triclinic Pd<sub>2</sub>CoNiSb<sub>8</sub> in P-1, (001)-plane biaxial strain: -0.75% / SevenNet-0 (machine-learned potential) / V/N 22.1 Å3/atom
Ta3Nb4Ru6 in R-3m / DFT-PBEsol / V/N 15.9 Å3/atom
MoGa12 in Im-3 / AM05 / V/N 16.4 Å3/atom
orthorhombic Cu<sub>2</sub>InBSe<sub>4</sub> in Fmm2 / PET-OMat-S (machine-learned potential) / V/N 20.9 Å3/atom
cubic phosphorus (P) in Pa-3, external pressure of 4.5 GPa / HSE06+D3(BJ) / V/N 13.0 Å3/atom [measured: P (Cmce) at ambient pressure: volume 19.03 Å³/atom (293 K, diffraction)]
monoclinic Ba<sub>2</sub>La<sub>2</sub>O<sub>5</sub> in P2<sub>1</sub>/c, (001)-plane biaxial strain: +0.75% / DFT-PBEsol / V/N 17.8 Å3/atom
hexagonal Cr<sub>2</sub>MoVN<sub>4</sub> in P-6m2, P-6m2 site ordering, fraction of unlike pairs = 18% / PET-OMat-S (machine-learned potential) / V/N 8.9 Å3/atom
rhombohedral CsCuF<sub>6</sub> in R-3, (10-10)-plane biaxial strain: +1.5% / DFT-HSE06 / V/N 18.3 Å3/atom
rhombohedral Ga<sub>5</sub>Al<sub>3</sub>As<sub>8</sub> in R3m, -1% uniaxial deformation along [11-20] / PET-MAD-S 1.6 (machine-learned potential) / V/N 22.7 Å3/atom
hcp ruthenium metal, (0001)-plane biaxial strain: +0.8% / GFN1-xTB (tight binding) / V/N 14.2 Å3/atom [measured: unstrained Ru (P63/mmc): volume 13.57 Å³/atom (diffraction)]
monoclinic SrIn<sub>4</sub>As<sub>2</sub> in C2/m / PET-OMat-S (machine-learned potential) / V/N 27.8 Å3/atom
Ta2Re2S6TeSe in Cm / PET-OMAD-S (machine-learned potential) / V/N 19.6 Å3/atom
monoclinic NiRh<sub>7</sub>Pd<sub>2</sub> in C2, (001)-plane biaxial strain: -0.8% / DFT-PBEsol / V/N 13.3 Å3/atom
orthorhombic La<sub>2</sub>Pd<sub>2</sub>Al in Fdd2 / PET-OMat-S (machine-learned potential) / V/N 23.6 Å3/atom
monoclinic MgHg<sub>2</sub>S<sub>3</sub> in Cc, +1.2% uniaxial deformation along [010] / DFT-HSE06 / V/N 24.9 Å3/atom
TiSn3S7Se in R3m, -2% uniaxial strain along [0001] / DFT-PBEsol / V/N 22.5 Å3/atom
tetragonal MgCdS<sub>2</sub> in P4/mmm / DFT-PBEsol / V/N 18.7 Å3/atom
WIrCoCu in F-43m, at 2 GPa / DFT-r2SCAN / V/N 13.2 Å3/atom
rhombohedral W<sub>3</sub>Ti<sub>2</sub>Si<sub>2</sub>C<sub>7</sub> in R3m, -1% uniaxial deformation along [0001] / DFT-r2SCAN / V/N 12.2 Å3/atom
cubic manganese aluminum (MnAl) in Pm-3m / DFT-PBEsol / V/N 12.4 Å3/atom
orthorhombic NbCu<sub>6</sub>Al<sub>5</sub> in Cmmm / DFT-HSE06 / V/N 13.7 Å3/atom
rhombohedral Pd<sub>2</sub>Co<sub>3</sub>Ni<sub>2</sub> in R3m / DFT-PBEsol / V/N 11.8 Å3/atom
orthorhombic BaAg<sub>2</sub>AlSe<sub>4</sub> in I222 / DFT-PBEsol / V/N 25.0 Å3/atom
tetragonal Ba<sub>2</sub>CoPtN in P4/mmm / TM (remark: not the ground state; doubtful) / V/N 22.1 Å3/atom
AgH4WNS4 in I-4 / DFT (LDA) / V/N 15.2 Å3/atom
YFeGe in P4/nmm / DFT-r2SCAN / V/N 18.3 Å3/atom
Cu3In2Sn in Amm2 / DFT-r2SCAN / V/N 18.3 Å3/atom
monoclinic RuCo<sub>2</sub>Pt<sub>4</sub>Ni in P2/m / DFT-PBEsol / V/N 13.3 Å3/atom
tetragonal copper dialuminide (CuAl<sub>2</sub>) in I4/mmm / HISS / V/N 14.5 Å3/atom [measured: CuAl2 (I4/mcm): volume 14.96 Å³/atom (diffraction)]
orthorhombic Ba<sub>3</sub>Pd<sub>2</sub>Ag<sub>2</sub> in Immm / DFT-r2SCAN / V/N 30.4 Å3/atom
orthorhombic VW<sub>3</sub>S<sub>4</sub>Se<sub>4</sub> in Imm2 / GFN1-xTB (tight binding) / V/N 17.1 Å3/atom
trigonal Ba<sub>2</sub>GeTe<sub>3</sub> in P-3m1 / DFT-r2SCAN / V/N 38.1 Å3/atom